Computed values

- L12-ordered CoPt3, +3% biaxial strain parallel to (001), zero out-of-plane strain: r2SCAN density of states N(E) averaged over approximately EF ± 0.2 eV 0.819 states/eV per atom, avg. Fermi velocity vF 3.998 10⁵ m/s, degree of spin polarisation around EF -11.45 %, highest spin moment of any atom 2.340 Bohr magnetons, ΔE vs. the undeformed cell 39.14 meV/atom, average in-plane stress (tensile positive) 13.26 GPa [lab value: unstrained CoPt3 (Pm-3m): ordered moment = 1.64 μB (for Co, polarized neutron diffraction)]
- rock-salt beryllium telluride: vdW-DF-cx density of states N(E) averaged over approximately EF ± 0.2 eV 0.307 states/eV per atom, avg. Fermi velocity vF 6.654 10⁵ m/s, total energy per atom referenced to the zinc-blende (B3) structure 434.2 meV/atom
- Ti2CGe MAX phase in P63/mmc: WC density of states N(E) averaged over approximately EF ± 0.2 eV 0.389 states/eV per atom
- HfMoSi2C4 in P3m1, #156, (0001) biaxial strain, ε = +2%: LDA+SOC (remark: doubtful: the average over energy may be far from the value at the Fermi level itself, and can even change the other way) density of states N(E) averaged over approximately EF ± 0.2 eV 0.335 states/eV per atom
- AuAsTe in Cm, #8: optB88-vdW density of states N(E) averaged over approximately EF ± 0.2 eV 0.349 states/eV per atom
- Nb3Ru4Cu in I4/mmm, #139: MS1 density of states N(E) averaged over approximately EF ± 0.2 eV 0.281 states/eV per atom
- Mo (molybdenum) in Im-3m, #229: r2SCAN+D3(BJ) density of states N(E) averaged over approximately EF ± 0.2 eV 0.567 states/eV per atom, avg. Fermi velocity vF 8.360 10⁵ m/s, direction-averaged Drude plasma frequency 8.805 eV, direction-averaged resistivity scaling figure of merit (ρ0λ) 6.128 10⁻¹⁶ Ω m² [lab value: plasma energy = 7.5 eV; Mo (Im-3m): product of resistivity and mean free path = 6.2 10⁻¹⁶ Ω m² (film, 295 K, by Fuchs' model, Fuchs-Sondheimer fit of resistivity against thickness)]
- Zr2VC3 in Immm, #71, keeping the Zr2TiC3 lattice: MS-B86bl density of states N(E) averaged over approximately EF ± 0.2 eV 0.369 states/eV per atom
- Ti3W2Ru in P4/mmm, #123: WC density of states N(E) averaged over approximately EF ± 0.2 eV 1.101 states/eV per atom
- BaTaO3 in Pm-3m: SCAN density of states N(E) averaged over approximately EF ± 0.2 eV 0.236 states/eV per atom
- ZrZnGe2 in P4/nmm: r2SCAN (remark: doubtful) density of states N(E) averaged over approximately EF ± 0.2 eV 0.175 states/eV per atom
- CdSn2Se3 in P-3m1, #164: LDA density of states N(E) averaged over approximately EF ± 0.2 eV 0.031 states/eV per atom
- YAu3P in P4mm, #99: PBEsol+SOC density of states N(E) averaged over approximately EF ± 0.2 eV 0.366 states/eV per atom
- TaCu2Al3 in P4/mmm, #123, keeping the TaCu2Zn3 lattice: WC density of states N(E) averaged over approximately EF ± 0.2 eV 0.351 states/eV per atom
- SrScGa in P4/nmm, #129: GAM (remark: doubtful: it relaxed to a cell whose proportions differ from the given one's by over 8%) density of states N(E) averaged over approximately EF ± 0.2 eV 1.029 states/eV per atom
- LaCuAl in P-62m, #189: WC density of states N(E) averaged over approximately EF ± 0.2 eV 0.650 states/eV per atom